Computed values

Q: What does GGA-PBEsol give for RbAu4In2 (space group I4/mcm)?
A: The cell volume per atom is 23.0 Å³ per atom.
As measured, RbAu4In2 (I4/mcm) has a volume of 23.06 Å³/atom (293 K, diffraction).

Q: What does GGA-PBEsol give for ordered Hf₀.₅Ti₀.₅N (space group P4/mmm)?
A: The cell volume per atom is 10.4 Å³ per atom.

Task: estimate the r2SCAN meta-GGA result for Zn2PI (space group P3m1).
Answer: cell volume per atom 26.2 Å³ per atom

Q: What does GGA-PBEsol give for Mg3ZnO4 (space group Pm-3m)?
A: The cell volume per atom is 9.5 Å³ per atom.